crystal, symmetry, theory, volume [Å³ per atom], expt.
Ba₃La₂Ge₂Se₄, "P6₃/mmc, No. 194", r2SCAN+rVV10, 30.9, -
Sc₄TiTaMo₄C₁₀, "P3̄m1, No. 164", r²SCAN, 11.0, -
TlIr₃Sb₂Te₆, "C2/m, No. 12", r²SCAN, 28.4, -
Ba₄Au₂Sn₂₁, "Fmm2, No. 42", r²SCAN, 33.1, -
ThBeSbN, "P4/nmm, No. 129", r²SCAN, 19.8, -
zircon-type ZrSiO₄, -, r²SCAN, 10.9, volume = 10.90 Å³/atom (diffraction)
CoS, F-43m, r²SCAN, 17.7, CoS (P63/mmc): volume = 12.66 Å³/atom (diffraction)
Bi₆UO₁₂, "R3̄, No. 148", r²SCAN, 16.4, -